| crystal | symmetry | system | functional | remark | result | expt. |
|---|---|---|---|---|---|---|
| Mg2CdZnSe4 | R3m | - | PBEsol+D3(BJ) | - | hole effective mass (harmonic mean over directions) 0.555 m0 | - |
| KAuO2 | C2/m | - | mBJ | - | hole effective mass (harmonic mean over directions) 2.196 m0 | - |
| SnHfSi2O7 | C2 | - | optPBE-vdW | doubtful | hole effective mass (harmonic mean over directions) 1.998 m0 | - |
| Zn3As2O8 | P-1 | - | r2SCAN | - | hole effective mass (harmonic mean over directions) 1.694 m0 | - |
| HgZn3S3Se | R3m | - | PBEsol | - | hole effective mass (harmonic mean over directions) 0.285 m0; Hill-averaged shear modulus GH 26.47 GPa; E_VRH 70.41 GPa; single-crystal elastic constant C11 107.2 GPa; single-crystal elastic constant C12 48.63 GPa | - |
| Na2MgZnAs2 | P-4m2 | - | MS2 | - | hole effective mass (harmonic mean over directions) 0.223 m0 | - |
| Al4AsSb3 | Pmm2 | - | r2SCAN+D4 | doubtful | hole effective mass (harmonic mean over directions) 0.225 m0 | - |
| AuGaSe2 | I-42d | - | HSE06 | doubtful: the gap is so narrow that the bands may be inverted | hole effective mass (harmonic mean over directions) 0.086 m0 | - |
| half-Heusler YNiBi | F-43m | at 2 GPa | PBEsol | doubtful: the gap is so narrow that the bands may be inverted | hole effective mass (harmonic mean over directions) 0.194 m0 | YNiBi (F-43m) at ambient pressure: hole mass = 0.4 m_e (powder, 300 K, density-of-states mass from Seebeck and Hall data) |
| ZrTi2Ni3Si3 | P3m1 | - | LDA | - | hole effective mass (harmonic mean over directions) 1.150 m0 | - |
| SrMg5Sb4 | P-3m1 | - | r2SCAN | - | hole effective mass (harmonic mean over directions) 0.241 m0 | - |
| CuLaO2 | R-3m | - | PBEsol | doubtful | hole effective mass (harmonic mean over directions) 1.296 m0 | - |
| SrPb3Ga4O10 | P1 | - | MS-B86bl | - | hole effective mass (harmonic mean over directions) 1.469 m0 | - |
| Zn3Sb6Se2S | Cm | - | HSE06+D3(BJ) | - | hole effective mass (harmonic mean over directions) 0.217 m0; mixing enthalpy with respect to R3m ZnSb2Se and R3m ZnSb2S -1.103 meV per atom | - |
| magnesium polonide (MgPo) | F-43m | - | r2SCAN | - | hole effective mass (harmonic mean over directions) 0.299 m0 | - |
| In4Bi3SbS4 | P1 | - | r2SCAN+D3(BJ) | doubtful | hole effective mass (harmonic mean over directions) 0.252 m0 | - |
| BeAg2GeS4 | I-4 | - | r2SCAN | doubtful | hole effective mass (harmonic mean over directions) 0.693 m0 | - |
| Pb3Zn2S5 | R3m | - | MS-PBEl | - | hole effective mass (harmonic mean over directions) 0.696 m0 | - |
| BeZnPbTe3 | Cc | - | PBEsol | - | hole effective mass (harmonic mean over directions) 0.494 m0; Hill-averaged shear modulus GH 11.96 GPa; E_VRH 32.15 GPa; isotropic Poisson ratio (VRH) 0.344; polycrystalline P-wave velocity 2.820 km s⁻¹ | - |
| Au3NbTe4 | P-43m | - | LDA | - | hole effective mass (harmonic mean over directions) 0.296 m0 | - |
| Cs2BaCl4 | I4/mmm | - | LDA | doubtful | hole effective mass (harmonic mean over directions) 3.639 m0 | - |
| GeInSbSe | P3m1 | - | r2SCAN+rVV10 | - | hole effective mass (harmonic mean over directions) 0.189 m0 | - |
| Na3H2At | I4/mmm | - | MS-PBEl | - | hole effective mass (harmonic mean over directions) 1.250 m0 | - |
| Hf2Sn2PtS10 | P-3m1 | - | r2SCAN+rVV10 | - | hole effective mass (harmonic mean over directions) 1.761 m0 | - |
| Ca3Hf2O7 | I4/mmm | - | PBEsol | - | hole effective mass (harmonic mean over directions) 1.369 m0 | - |
| K2SnSeTe | P21/m | - | LDA | - | hole effective mass (harmonic mean over directions) 0.341 m0 | - |
| HgRh2O4 | Fd-3m | - | r2SCAN | - | hole effective mass (harmonic mean over directions) 1.302 m0 | - |
| CdGe2Cl6 | C2/m | - | r2SCAN+rVV10+SOC | doubtful | hole effective mass (harmonic mean over directions) 1.577 m0 | - |
| Mg2Cd3ZnO6 | C2 | - | PBEsol | doubtful | hole effective mass (harmonic mean over directions) 1.305 m0 | - |
| YLiS2 | P2/m | - | r2SCAN | - | hole effective mass (harmonic mean over directions) 0.670 m0 | - |
| Ti2Pt2SnSi | P-4m2 | - | PBEsol | - | hole effective mass (harmonic mean over directions) 0.741 m0; Hill-averaged shear modulus GH 67.77 GPa; E_VRH 178.9 GPa; single-crystal elastic constant C11 264.9 GPa; single-crystal elastic constant C12 99.35 GPa | - |
| InGaAl6N8 | P3m1 | - | r2SCAN+SOC | - | hole effective mass (harmonic mean over directions) 0.818 m0 | - |